Relaxed structures from a DFT study of Gd on Zn's site in ZnTe (F-43m)

They can include metastable forms and reference structures, such as a clean host or a free molecule. Learned potentials proposed many of the starting structures, and made any amorphous part.

A periodic cell (GdTe64Zn63, charge -1), relaxed in r2SCAN+rVV10:
128
Lattice="-12.1628 0 12.1628 0 12.1628 12.1628 -12.1628 12.1628 0" pbc="T T T"
Zn -9.066 9.07 0.009
Zn -3.038 6.067 3.041
Zn -6.066 9.104 3.044
Zn -3.111 0.017 3.105
Zn -12.155 9.072 3.095
Zn -9.037 12.125 3.125
Zn -12.159 15.212 3.072
Te -4.566 4.55 4.559
Te -7.602 7.588 4.56
Te -10.641 10.623 4.574
Te -13.684 13.674 4.572
Zn -3.037 9.083 6.046
Zn -3.043 3.044 6.083
Zn -6.078 6.076 6.084
Zn -9.119 9.104 6.095
Zn -12.158 12.156 6.094
Zn -9.095 15.172 6.092
Zn -12.155 18.209 6.065
Te -7.604 4.55 7.596
Te -10.646 7.578 7.601
Te -4.562 7.583 7.6
Te -13.683 10.63 7.605
Te -7.599 10.62 7.589
Te -16.725 13.677 7.6
Te -10.632 13.661 7.616
Te -13.682 16.712 7.604
Zn -9.054 0.017 9.049
Zn -6.08 3.044 9.12
Zn -12.163 3.135 9.086
Zn -9.121 6.068 9.125
Zn -12.162 9.104 9.124
Zn -6.116 9.084 9.124
Zn -9.092 12.137 9.133
Zn -15.203 12.16 9.122
Zn -12.155 15.196 9.122
Zn -15.199 18.241 9.127
Zn -9.091 18.193 9.105
Zn -1.994 11.008 10.167
Te -13.687 7.578 10.639
Te -16.72 10.63 10.642
Te -10.641 10.624 10.644
Te -4.65 10.605 10.628
Te -19.753 13.674 10.641
Te -13.679 13.672 10.646
Te -7.591 13.682 10.637
Te -16.721 16.711 10.643
Te -10.64 16.717 10.645
Te -13.688 19.76 10.637
Te -10.624 4.558 10.653
Te -7.616 7.564 10.652
Zn -3.163 9.077 12.142
Zn -12.177 18.241 12.148
Zn -15.238 3.135 12.162
Zn -12.157 6.077 12.168
Zn -15.201 9.103 12.163
Zn -9.116 9.11 12.168
Zn -12.157 12.148 12.169
Zn -6.089 12.145 12.157
Zn -18.232 12.156 12.168
Zn -21.255 15.212 12.166
Zn -15.203 15.195 12.17
Zn -9.118 15.189 12.151
Zn -18.26 18.209 12.17
Zn -6.092 18.233 12.157
Te -13.671 4.558 13.701
Te -16.724 7.577 13.679
Te -10.632 7.585 13.693
Te -19.751 10.622 13.685
Te -13.681 10.623 13.684
Te -7.604 10.632 13.692
Te -16.709 13.66 13.694
Te -10.64 13.675 13.685
Te -4.558 13.684 13.671
Te -19.748 16.696 13.703
Te -13.68 16.717 13.685
Te -7.609 16.715 13.682
Te -16.759 19.683 13.718
Te -10.646 19.756 13.679
Te -22.67 13.73 13.819
Te -13.863 22.64 13.86
Zn -12.157 9.109 15.209
Zn -15.192 12.136 15.233
Zn -9.121 12.148 15.203
Zn -18.233 15.172 15.23
Zn -12.174 15.189 15.208
Zn -6.082 15.196 15.192
Zn -21.277 18.222 15.21
Zn -15.22 18.194 15.233
Zn -9.124 18.239 15.201
Zn -18.256 21.256 15.197
Te -13.673 7.562 16.708
Te -16.735 10.619 16.726
Te -10.631 10.63 16.72
Te -13.688 13.682 16.734
Te -7.607 13.682 16.718
Te -22.784 16.697 16.74
Te -10.643 16.715 16.716
Te -19.757 19.735 16.73
Te -13.698 19.729 16.74
Te -16.761 22.784 16.748
Te -19.708 13.65 16.78
Te -16.714 16.67 16.759
Zn -12.165 12.144 18.233
Zn -6.088 12.172 18.235
Zn -9.133 15.196 18.244
Zn -18.24 18.21 18.247
Zn -12.168 18.234 18.232
Zn -21.29 21.255 18.232
Zn -15.209 21.276 18.248
Zn -18.164 12.198 18.323
Zn -15.298 15.085 18.334
Te -13.695 10.605 19.672
Te -13.707 16.737 19.697
Te -22.769 19.682 19.729
Te -19.737 22.784 19.724
Te -10.653 13.683 19.767
Te -19.728 16.669 19.773
Te -16.724 19.75 19.764
Te -16.593 13.483 19.896
Zn -12.184 9.077 21.161
Zn -18.154 15.085 21.19
Zn -15.207 18.209 21.279
Zn -18.24 21.276 21.279
Te -13.984 13.956 22.503
Te -22.623 22.636 22.621
Te -16.789 16.737 22.78
Te -19.746 19.728 22.79
Gd -12.345 12.187 24.134

A periodic cell (GdTe64Zn63, atomic moments summing to 0.6 μB), relaxed in r2SCAN+rVV10:
128
Lattice="-12.1628 0 12.1628 0 12.1628 12.1628 -12.1628 12.1628 0" pbc="T T T"
Zn -6.094 3.058 3.047
Zn -9.126 6.092 3.038
Zn -12.166 9.11 3.069
Te -10.641 10.651 4.548
Te -13.693 13.683 4.544
Te -4.563 4.565 4.563
Te -7.604 7.607 4.559
Zn -0.032 5.991 5.993
Zn -6.141 12.141 6.022
Zn -9.145 15.18 6.046
Zn -3.047 3.03 6.072
Zn -9.116 3.058 6.07
Zn -12.164 6.093 6.072
Zn -6.089 6.085 6.074
Zn -9.137 9.129 6.069
Zn -3.046 9.117 6.075
Zn -12.184 12.157 6.058
Te -7.599 4.565 7.601
Te -10.645 7.602 7.597
Te -4.563 7.607 7.6
Te -13.69 10.637 7.596
Te -7.61 10.638 7.604
Te -16.732 13.674 7.594
Te -10.659 13.672 7.592
Te -13.694 16.72 7.605
Zn -6.09 3.031 9.117
Zn -12.139 3.117 9.08
Zn -9.129 6.082 9.121
Zn -3.046 6.101 9.117
Zn -12.172 9.12 9.114
Zn -6.092 9.114 9.114
Zn -15.211 12.158 9.114
Zn -9.136 12.168 9.118
Zn -12.166 15.197 9.116
Zn -6.1 15.209 9.128
Zn -9.088 18.195 9.128
Te -10.623 4.564 10.649
Te -13.689 7.599 10.637
Te -7.61 7.601 10.64
Te -16.73 10.637 10.635
Te -10.65 10.639 10.638
Te -19.78 13.683 10.634
Te -13.689 13.68 10.637
Te -7.61 13.678 10.645
Te -16.72 16.72 10.632
Te -10.653 16.721 10.642
Te -4.61 10.615 10.718
Te -13.671 19.812 10.653
Gd -1.378 10.891 10.786
Zn -6.168 5.992 12.131
Zn -12.177 6.065 12.149
Zn -18.265 12.158 12.143
Zn -15.247 3.116 12.185
Zn -18.255 6.094 12.162
Zn -21.258 9.112 12.159
Zn -15.212 9.12 12.154
Zn -9.137 9.12 12.161
Zn -12.169 12.164 12.157
Zn -6.111 12.195 12.218
Zn -21.415 15.071 12.217
Zn -15.209 15.198 12.16
Zn -9.128 15.208 12.165
Zn -12.144 18.256 12.181
Zn -15.381 21.175 12.381
Te -23.002 13.479 13.485
Te -13.678 4.563 13.702
Te -16.728 7.601 13.681
Te -10.653 7.59 13.673
Te -13.687 10.639 13.676
Te -7.617 10.632 13.691
Te -19.776 10.651 13.684
Te -16.732 13.674 13.669
Te -10.647 13.682 13.678
Te -4.566 13.704 13.694
Te -19.835 16.642 13.652
Te -13.683 16.722 13.673
Te -7.61 16.728 13.681
Te -16.841 19.612 13.748
Te -10.642 19.779 13.684
Te -13.756 22.754 13.758
Zn -21.399 12.241 15.089
Zn -24.271 15.071 15.072
Zn -9.153 6.03 15.172
Zn -15.205 6.083 15.197
Zn -18.256 9.129 15.189
Zn -12.164 9.12 15.189
Zn -6.12 9.103 15.216
Zn -15.207 12.167 15.191
Zn -9.126 12.165 15.201
Zn -3.092 12.162 15.235
Zn -18.279 15.181 15.182
Zn -12.161 15.208 15.197
Zn -15.197 18.195 15.238
Te -13.686 7.602 16.717
Te -16.721 10.638 16.716
Te -10.636 10.632 16.71
Te -19.816 13.654 16.672
Te -13.68 13.678 16.717
Te -7.607 13.685 16.719
Te -22.837 16.641 16.653
Te -16.749 16.685 16.716
Te -10.645 16.728 16.716
Te -19.789 19.712 16.699
Te -13.699 19.751 16.727
Te -16.759 22.781 16.728
Zn -9.109 9.103 18.205
Zn -12.108 12.195 18.218
Zn -6.092 12.157 18.235
Zn -15.197 15.209 18.226
Zn -18.254 18.224 18.235
Zn -15.216 21.282 18.245
Te -22.741 19.612 19.646
Te -13.607 10.617 19.722
Te -16.801 13.708 19.687
Te -19.774 16.685 19.739
Te -13.698 16.743 19.737
Te -16.74 19.751 19.749
Te -19.761 22.781 19.731
Te -10.63 13.705 19.76
Zn -24.105 21.173 21.109
Zn -9.09 12.163 21.236
Zn -15.263 12.379 21.236
Zn -15.211 18.255 21.277
Zn -18.244 21.282 21.273
Te -22.733 22.757 22.734
Te -13.657 13.872 22.831
Te -16.752 16.744 22.79
Te -19.762 19.752 22.79

A periodic cell (GdTe27Zn26, charge +1), relaxed in r2SCAN+rVV10:
54
Lattice="9.1221 0 -9.1221 0 9.1221 -9.1221 9.1221 9.1221 0" pbc="T T T"
Te 13.667 13.662 -16.711
Te 10.728 10.76 -16.64
Te 16.512 16.536 -16.502
Te 10.647 7.613 -13.671
Te 7.604 10.652 -13.663
Te 13.681 10.662 -13.685
Te 10.658 13.663 -13.699
Te 16.712 13.668 -13.668
Te 13.682 16.72 -13.684
Zn 6.089 6.097 -12.152
Zn 12.155 12.16 -12.15
Zn 9.121 9.127 -12.15
Te 10.867 16.537 -10.85
Te 16.612 10.793 -10.75
Te 13.696 13.667 -10.652
Te 10.648 4.587 -10.645
Te 7.6 7.603 -10.64
Te 13.678 7.608 -10.644
Te 10.64 10.639 -10.639
Te 4.584 10.654 -10.638
Te 7.612 13.685 -10.633
Zn 6.037 3.099 -9.065
Zn 3.12 6.025 -9.071
Zn 9.121 6.1 -9.121
Zn 6.094 9.129 -9.12
Zn 12.153 9.126 -9.121
Zn 9.125 12.157 -9.119
Gd 9.094 18.072 -9.149
Te 7.596 4.586 -7.595
Te 4.572 7.612 -7.595
Te 10.642 7.601 -7.604
Te 7.605 10.641 -7.602
Te 13.661 10.65 -7.603
Te 10.636 13.683 -7.605
Zn 3.041 3.062 -6.078
Zn 6.074 6.091 -6.069
Zn 12.156 6.096 -6.09
Zn 9.125 9.127 -6.091
Zn 6.093 12.161 -6.089
Zn 6.011 0.081 -6.008
Zn 9.078 3.091 -6.044
Zn 0.046 6.026 -6
Zn 3.075 9.117 -6.045
Te 4.561 4.563 -4.559
Te 7.603 7.609 -4.566
Te 10.64 10.65 -4.58
Zn 3.115 0.08 -3.108
Zn 0.054 3.099 -3.082
Zn 9.09 6.026 -3.112
Zn 6.044 9.113 -3.079
Zn 6.085 3.065 -3.038
Zn 3.051 6.092 -3.047
Zn 3.077 3.092 -0.044
Zn 6.01 6.024 -0.036

A periodic cell (GdTe27Zn26, charge +1), relaxed in r2SCAN+rVV10:
54
Lattice="9.1221 0 -9.1221 0 9.1221 -9.1221 9.1221 9.1221 0" pbc="T T T"
Zn 15.119 15.143 -18.217
Te 10.508 10.532 -16.863
Te 13.608 13.611 -16.73
Te 16.508 16.517 -16.421
Te 13.61 10.644 -13.756
Te 10.636 13.612 -13.757
Te 10.654 7.61 -13.657
Te 16.699 13.656 -13.681
Te 13.672 16.711 -13.693
Te 7.613 10.666 -13.647
Zn 6.085 6.091 -12.158
Zn 15.128 9.161 -12.236
Zn 12.144 12.155 -12.17
Zn 9.15 15.143 -12.245
Zn 12.196 6.106 -12.148
Zn 9.119 9.124 -12.144
Te 10.947 16.516 -10.855
Te 16.557 10.876 -10.804
Te 13.685 13.655 -10.664
Te 10.656 4.589 -10.637
Te 7.597 7.596 -10.645
Te 13.706 7.629 -10.621
Te 10.64 10.641 -10.636
Te 4.598 10.666 -10.63
Te 7.636 13.727 -10.607
Zn 9.12 6.101 -9.123
Zn 6.098 9.124 -9.123
Zn 12.156 9.14 -9.11
Zn 9.135 12.162 -9.109
Zn 6.023 3.127 -9.047
Zn 3.152 6.008 -9.049
Te 7.606 4.588 -7.587
Te 4.587 7.61 -7.587
Te 10.639 7.608 -7.604
Te 7.607 10.641 -7.604
Te 13.672 10.655 -7.589
Te 10.65 13.685 -7.593
Zn 9.097 2.993 -6.137
Zn 3.054 3.069 -6.064
Zn 12.146 6.081 -6.098
Zn 2.978 9.12 -6.143
Zn 9.134 9.14 -6.088
Zn 6.073 12.155 -6.101
Zn 6.009 0.096 -5.976
Zn 0.068 6.009 -5.97
Zn 6.096 6.106 -6.046
Te 10.651 10.654 -4.568
Te 4.575 4.577 -4.546
Te 7.623 7.63 -4.535
Zn 3.145 0.096 -3.111
Zn 0.07 3.127 -3.095
Zn 6.107 3.098 -3.016
Gd 8.808 8.72 -0.314
Zn 2.986 2.995 -0.027

A periodic cell (GdTe64Zn63, charge +1), relaxed in r2SCAN+rVV10:
128
Lattice="-12.1628 0 12.1628 0 12.1628 12.1628 -12.1628 12.1628 0" pbc="T T T"
Zn -3.123 3.108 0.025
Zn -6.08 6.07 0.01
Zn -9.046 9.034 0.025
Zn -3.053 6.088 3.042
Zn -6.079 9.112 3.04
Zn -3.132 0.036 3.115
Zn -0.05 3.095 3.083
Zn -12.136 9.037 3.115
Zn -9.076 12.123 3.08
Te -4.564 4.556 4.556
Te -7.605 7.597 4.556
Te -10.65 10.636 4.562
Te -13.689 13.676 4.564
Zn -6.085 0.01 6.074
Zn -3.051 3.043 6.082
Zn -12.152 6.071 6.08
Zn -6.085 6.079 6.075
Zn -0.025 6.063 6.061
Zn -9.122 9.114 6.079
Zn -3.055 9.11 6.065
Zn -6.099 12.138 6.063
Zn -12.171 12.157 6.093
Zn -9.137 15.19 6.074
Te -7.604 4.556 7.596
Te -10.646 7.601 7.596
Te -4.564 7.597 7.598
Te -13.689 10.635 7.601
Te -7.611 10.636 7.598
Te -16.725 13.677 7.597
Te -10.648 13.676 7.6
Te -13.688 16.714 7.599
Zn -9.045 0.034 9.026
Zn -12.134 3.11 9.036
Zn -0.039 9.037 9.031
Zn -3.124 12.126 9.037
Zn -6.075 3.044 9.106
Zn -9.118 6.092 9.105
Zn -3.053 6.068 9.107
Zn -12.164 9.123 9.12
Zn -6.097 9.111 9.106
Zn -15.204 12.164 9.12
Zn -9.13 12.158 9.119
Zn -12.169 15.198 9.119
Zn -6.104 15.194 9.108
Zn -9.131 18.224 9.11
Te -10.651 4.571 10.627
Te -13.691 7.603 10.634
Te -7.608 7.601 10.637
Te -16.722 10.634 10.634
Te -10.647 10.639 10.64
Te -4.581 10.633 10.633
Te -19.756 13.673 10.629
Te -13.685 13.678 10.639
Te -7.611 13.678 10.636
Te -16.724 16.715 10.636
Te -10.645 16.714 10.636
Te -13.687 19.746 10.635
Zn -9.072 3.096 12.103
Zn -6.099 6.064 12.136
Zn -3.13 9.036 12.12
Gd -12.19 24.238 12.133
Zn -12.171 6.097 12.152
Zn -15.205 9.123 12.161
Zn -9.13 9.122 12.156
Zn -18.23 12.157 12.151
Zn -12.167 12.161 12.158
Zn -6.106 12.158 12.155
Zn -15.205 15.197 12.155
Zn -9.129 15.199 12.16
Zn -12.169 18.221 12.155
Te -13.695 4.568 13.672
Te -16.727 7.598 13.678
Te -10.648 7.6 13.675
Te -19.758 10.633 13.672
Te -13.685 10.639 13.678
Te -7.61 10.636 13.679
Te -16.724 13.675 13.675
Te -10.647 13.677 13.678
Te -4.579 13.675 13.675
Te -19.76 16.727 13.678
Te -13.688 16.714 13.678
Te -7.609 16.718 13.68
Te -16.765 19.719 13.682
Te -10.651 19.749 13.673
Te -22.687 13.811 13.793
Te -13.877 22.62 13.861
Zn -9.136 6.078 15.186
Zn -12.169 9.122 15.194
Zn -6.104 9.111 15.191
Zn -15.205 12.158 15.194
Zn -9.128 12.163 15.196
Zn -18.249 15.191 15.187
Zn -12.165 15.199 15.195
Zn -6.093 15.208 15.204
Zn -15.213 18.226 15.192
Zn -9.121 18.238 15.203
Te -13.687 7.6 16.716
Te -16.726 10.636 16.714
Te -10.645 10.635 16.713
Te -19.76 13.678 16.726
Te -13.688 13.678 16.714
Te -7.605 13.679 16.717
Te -22.808 16.726 16.726
Te -16.739 16.712 16.709
Te -10.645 16.718 16.715
Te -19.776 19.746 16.71
Te -13.702 19.722 16.746
Te -16.762 22.78 16.741
Zn -9.132 9.111 18.22
Zn -12.169 12.157 18.219
Zn -15.216 15.194 18.22
Zn -9.118 15.209 18.228
Zn -18.254 18.236 18.231
Zn -15.207 21.281 18.249
Te -13.691 10.632 19.744
Te -16.763 13.683 19.724
Te -10.648 13.676 19.742
Te -19.776 16.711 19.746
Te -13.709 16.736 19.73
Te -22.804 19.718 19.72
Te -19.743 22.779 19.723
Te -16.733 19.755 19.753
Zn -15.209 18.253 21.279
Zn -18.238 21.281 21.28
Te -13.845 13.834 22.641
Te -22.624 22.621 22.613
Te -16.756 16.734 22.779
Te -19.74 19.719 22.784

A periodic cell (GdTe27Zn26, charge -1), relaxed in r2SCAN+rVV10 with forces of up to 0.14 eV/Å left:
54
Lattice="9.1221 0 -9.1221 0 9.1221 -9.1221 9.1221 9.1221 0" pbc="T T T"
Te 10.57 10.783 -16.689
Te 13.673 13.68 -16.734
Te 16.692 16.579 -16.551
Zn 6.082 9.132 -15.179
Zn 12.084 9.217 -15.232
Zn 9.136 5.986 -15.063
Zn 15.279 12.328 -15.134
Te 13.608 10.731 -13.775
Te 10.636 7.661 -13.685
Te 7.57 10.677 -13.658
Te 10.625 13.722 -13.722
Te 13.752 16.662 -13.716
Te 16.908 13.565 -13.549
Zn 12.154 6.145 -12.154
Zn 15.065 9.217 -12.201
Zn 12.15 12.226 -12.17
Zn 15.31 15.126 -12.242
Zn 9.101 9.151 -12.142
Te 16.336 11.127 -10.986
Te 10.758 16.658 -10.821
Te 10.578 4.636 -10.741
Te 7.556 7.631 -10.65
Te 4.5 10.679 -10.664
Te 13.616 13.789 -10.653
Te 13.684 7.634 -10.625
Te 10.634 10.681 -10.646
Te 7.589 13.715 -10.645
Gd 17.907 9.277 -9.453
Zn 12.069 3.169 -9.163
Zn 9.105 6.103 -9.159
Zn 5.923 3.148 -9.072
Zn 3.01 6.135 -9.115
Zn 15.178 6.096 -9.093
Zn 6.057 9.198 -9.142
Zn 12.134 9.151 -9.118
Zn 9.109 12.194 -9.106
Te 7.535 4.633 -7.597
Te 10.61 7.607 -7.621
Te 4.511 7.685 -7.612
Te 13.682 10.634 -7.596
Te 7.571 10.689 -7.596
Te 10.646 13.714 -7.613
Zn 3.072 3.082 -6.115
Zn 12.171 6.121 -6.128
Zn 6.051 6.194 -6.074
Zn 9.132 9.18 -6.098
Zn 9.042 3.129 -6.043
Te 10.701 10.669 -4.657
Te 4.555 4.621 -4.575
Te 7.576 7.697 -4.542
Zn 12.238 9.132 -3.206
Zn 9.094 6.086 -3.098
Zn 6.036 3.088 -3.028
Zn 1.079 1.917 -2.007

A periodic cell (GdTe27Zn26, charge +1), relaxed in HSE06:
54
Lattice="9.1221 0 -9.1221 0 9.1221 -9.1221 9.1221 9.1221 0" pbc="T T T"
Zn 11.998 12 -18.201
Zn 15.068 15.093 -18.027
Te 10.358 10.37 -17.008
Te 13.55 13.547 -16.699
Te 16.623 16.634 -16.517
Zn 11.996 9.186 -15.369
Zn 9.165 12.001 -15.367
Zn 15.221 12.178 -15.194
Zn 9.192 6.057 -15.097
Te 13.556 10.667 -13.811
Te 10.666 13.549 -13.815
Te 16.719 13.683 -13.667
Te 13.693 16.713 -13.671
Te 10.682 7.639 -13.647
Te 7.638 10.688 -13.635
Zn 15.096 9.36 -12.269
Zn 9.34 15.095 -12.295
Zn 9.203 3.145 -12.183
Zn 6.107 6.106 -12.136
Zn 12.21 6.126 -12.134
Zn 9.134 9.138 -12.134
Zn 12.172 12.178 -12.146
Te 16.66 10.825 -10.702
Te 10.848 16.635 -10.738
Te 10.692 4.601 -10.605
Te 7.619 7.614 -10.625
Te 13.776 7.655 -10.582
Te 4.609 10.688 -10.605
Te 10.661 10.66 -10.619
Te 13.698 13.683 -10.646
Te 7.661 13.783 -10.581
Zn 9.136 6.108 -9.108
Zn 6.11 9.138 -9.109
Zn 12.182 9.186 -9.062
Zn 9.18 12.188 -9.065
Zn 6.058 3.147 -9.039
Zn 3.148 6.057 -9.049
Te 7.638 4.602 -7.551
Te 4.598 7.64 -7.56
Te 10.66 7.622 -7.584
Te 7.626 10.66 -7.583
Te 13.71 10.682 -7.556
Te 10.681 13.717 -7.562
Zn 12.17 6.098 -6.074
Zn 9.182 9.185 -6.062
Zn 6.048 0.087 -5.967
Zn 3.076 3.088 -6.043
Zn 6.11 6.126 -6.032
Te 4.597 4.603 -4.525
Te 7.662 7.657 -4.466
Te 10.686 10.681 -4.531
Zn 3.154 0.086 -3.071
Zn 6.112 3.105 -3.009
Gd 8.015 7.981 -1.106

A periodic cell (GdTe27Zn26, charge -1), relaxed in HSE06 with forces of up to 0.15 eV/Å left:
54
Lattice="9.1221 0 -9.1221 0 9.1221 -9.1221 9.1221 9.1221 0" pbc="T T T"
Te 13.649 13.622 -16.688
Te 10.737 10.676 -16.626
Te 16.516 16.631 -16.605
Zn 9.094 6.104 -15.189
Zn 12.27 9.201 -15.091
Zn 15.084 12.062 -15.113
Te 10.625 7.622 -13.712
Te 7.584 10.667 -13.69
Te 10.679 13.618 -13.715
Te 16.682 13.691 -13.739
Te 13.653 16.729 -13.714
Te 13.856 10.447 -13.507
Zn 12.251 12.061 -12.276
Zn 9.09 3.126 -12.186
Zn 12.121 6.097 -12.172
Zn 9.116 9.141 -12.169
Zn 15.18 15.202 -12.184
Te 16.356 10.888 -11.011
Te 10.768 16.62 -10.853
Te 10.621 4.564 -10.65
Te 7.575 7.608 -10.666
Te 13.572 7.61 -10.657
Te 4.55 10.667 -10.657
Te 10.625 10.678 -10.668
Te 7.576 13.73 -10.666
Te 13.63 13.688 -10.681
Gd 18.03 9.205 -9.348
Zn 6.059 3.121 -9.152
Zn 9.084 12.191 -9.157
Zn 12.144 3.065 -9.125
Zn 3.056 6.099 -9.145
Zn 9.102 6.103 -9.139
Zn 15.049 6.068 -9.141
Zn 6.072 9.141 -9.125
Zn 12.124 9.148 -9.139
Te 7.593 4.56 -7.621
Te 4.529 7.622 -7.614
Te 10.621 7.618 -7.624
Te 7.572 10.678 -7.616
Te 13.657 10.685 -7.638
Te 10.604 13.728 -7.637
Zn 9.117 3.063 -6.095
Zn 6.071 6.094 -6.122
Zn 12.128 6.073 -6.115
Zn 9.106 9.149 -6.121
Zn 12.129 12.207 -6.112
Zn 6.002 0.074 -6.048
Te 7.591 7.606 -4.676
Te 4.532 4.583 -4.587
Te 10.604 10.684 -4.585
Zn 9.101 6.063 -3.196
Zn 3.075 0.073 -3.12
Zn 6.068 3.086 -3.05
Zn 7.109 7.956 -2.015

A periodic cell (GdTe27Zn26, charge -2, net moment 1 μB), relaxed in HSE06:
54
Lattice="9.1221 0 -9.1221 0 9.1221 -9.1221 9.1221 9.1221 0" pbc="T T T"
Zn 12.177 12.2 -18.218
Te 10.715 10.701 -16.65
Te 13.688 13.656 -16.675
Te 16.695 16.733 -16.74
Zn 18.183 15.219 -15.261
Zn 12.178 9.142 -15.183
Zn 15.223 18.206 -15.188
Zn 15.101 12.073 -15.103
Te 10.597 7.587 -13.725
Te 7.594 10.663 -13.685
Te 10.691 13.654 -13.672
Te 16.728 13.687 -13.745
Te 13.692 16.71 -13.668
Te 13.727 10.441 -13.634
Zn 12.262 12.074 -12.257
Zn 12.115 6.081 -12.184
Zn 9.126 9.133 -12.17
Zn 15.2 15.138 -12.16
Zn 3.052 9.082 -12.135
Te 16.103 11.034 -11.284
Te 7.583 7.595 -10.659
Te 10.633 10.666 -10.655
Te 7.587 13.758 -10.654
Te 10.628 16.727 -10.659
Te 10.621 4.538 -10.647
Te 13.569 7.576 -10.649
Te 4.56 10.662 -10.648
Te 13.632 13.675 -10.627
Gd 17.851 9.671 -9.519
Zn 9.088 12.199 -9.151
Zn 12.113 15.21 -9.179
Zn 9.111 6.088 -9.13
Zn 15.117 6.129 -9.091
Zn 6.072 9.132 -9.113
Zn 12.142 9.132 -9.127
Zn 15.205 12.13 -9.117
Te 7.596 4.535 -7.625
Te 4.518 7.587 -7.641
Te 10.634 7.599 -7.609
Te 13.686 10.614 -7.587
Te 7.585 10.666 -7.606
Te 10.629 13.682 -7.612
Zn 9.146 3.079 -6.067
Zn 6.059 6.076 -6.13
Zn 12.159 6.079 -6.081
Zn 9.117 9.134 -6.101
Zn 12.141 12.125 -6.1
Te 7.601 7.568 -4.679
Te 4.532 4.557 -4.588
Te 10.655 10.614 -4.552
Zn 9.154 6.128 -3.122
Zn 9.13 12.158 -3.058
Zn 6.087 3.09 -3.034
Zn 7.093 8.077 -2.037

A periodic cell (GdTe27Zn26, net moment 1 μB), relaxed in HSE06 with forces of up to 0.13 eV/Å left:
54
Lattice="9.1221 0 -9.1221 0 9.1221 -9.1221 9.1221 9.1221 0" pbc="T T T"
Zn 12.016 12.006 -18.199
Zn 15.032 15.106 -17.989
Te 10.416 10.396 -16.951
Te 13.57 13.508 -16.665
Te 16.669 16.691 -16.636
Zn 9.167 12.007 -15.352
Zn 12.043 9.203 -15.324
Zn 9.142 6.107 -15.159
Zn 12.182 15.19 -15.187
Te 10.703 13.509 -13.799
Te 10.667 7.633 -13.662
Te 13.617 10.643 -13.75
Te 7.608 10.669 -13.66
Te 16.732 13.7 -13.675
Te 13.687 16.717 -13.679
Zn 9.383 15.105 -12.332
Zn 9.175 3.133 -12.168
Zn 9.124 9.142 -12.15
Zn 15.191 9.412 -12.17
Zn 6.097 6.104 -12.148
Zn 12.191 6.134 -12.133
Zn 12.198 12.149 -12.123
Te 10.728 16.693 -10.694
Te 10.694 4.592 -10.614
Te 7.618 7.607 -10.627
Te 10.648 10.647 -10.609
Te 4.586 10.669 -10.636
Te 13.691 13.7 -10.635
Te 7.64 13.78 -10.606
Te 13.698 7.616 -10.534
Te 16.827 10.835 -10.541
Zn 6.076 3.132 -9.072
Zn 3.086 6.108 -9.102
Zn 9.136 6.091 -9.108
Zn 6.097 9.142 -9.12
Zn 9.163 12.209 -9.083
Zn 12.169 9.175 -9.04
Te 7.63 4.592 -7.551
Te 4.584 7.634 -7.576
Te 10.667 7.598 -7.578
Te 7.638 10.648 -7.596
Te 13.703 10.693 -7.563
Te 10.667 13.732 -7.577
Zn 3.07 3.108 -6.052
Zn 6.114 6.136 -6.051
Zn 9.207 9.175 -6.075
Zn 6.062 0.03 -6.036
Zn 6.123 12.149 -6.047
Te 4.594 4.621 -4.529
Te 7.714 7.618 -4.541
Te 10.683 10.692 -4.541
Zn 3.087 0.03 -3.057
Zn 6.106 3.101 -3.018
Gd 7.787 7.873 -1.334

A periodic cell (GdTe27Zn26, charge -3), relaxed in HSE06:
54
Lattice="9.1221 0 -9.1221 0 9.1221 -9.1221 9.1221 9.1221 0" pbc="T T T"
Te 16.746 16.825 -16.818
Te 10.714 10.765 -16.664
Te 13.697 13.694 -16.684
Zn 18.154 15.29 -15.31
Zn 12.176 9.24 -15.162
Zn 15.086 12.093 -15.087
Te 7.559 10.675 -13.754
Te 16.69 13.773 -13.791
Te 10.591 7.629 -13.74
Te 10.663 13.624 -13.691
Te 13.683 16.673 -13.672
Te 13.73 10.493 -13.574
Zn 12.113 6.136 -12.181
Zn 9.088 9.175 -12.203
Zn 12.306 12.186 -12.179
Zn 12.167 18.177 -12.168
Zn 15.104 15.089 -12.094
Te 16.191 11.159 -11.254
Te 10.617 4.568 -10.673
Te 7.557 7.611 -10.695
Te 4.537 10.66 -10.67
Te 10.609 10.684 -10.675
Te 7.558 13.751 -10.674
Te 10.703 16.566 -10.724
Te 13.564 7.606 -10.614
Te 13.79 13.536 -10.49
Gd 18.066 9.68 -9.713
Zn 9.073 12.204 -9.159
Zn 12.22 15.104 -9.21
Zn 12.189 3.116 -9.105
Zn 9.043 6.07 -9.143
Zn 15.16 6.166 -9.081
Zn 6.051 9.121 -9.124
Zn 12.077 9.135 -9.113
Zn 6.927 1.957 -8.36
Te 7.459 4.577 -7.704
Te 4.462 7.63 -7.639
Te 10.576 7.574 -7.621
Te 7.551 10.677 -7.614
Te 10.599 13.703 -7.615
Te 13.538 10.607 -7.526
Zn 9.06 3.176 -6.172
Zn 6.04 6.119 -6.165
Zn 12.114 6.076 -6.077
Zn 9.064 9.119 -6.113
Zn 15.168 9.067 -6.123
Zn 12.081 12.174 -6.057
Te 7.546 7.591 -4.661
Te 4.512 4.595 -4.585
Te 10.609 10.604 -4.552
Zn 9.103 6.096 -3.183
Zn 9.104 12.263 -3.165
Zn 6.068 3.078 -3.073
Zn 7.024 8.27 -2.056
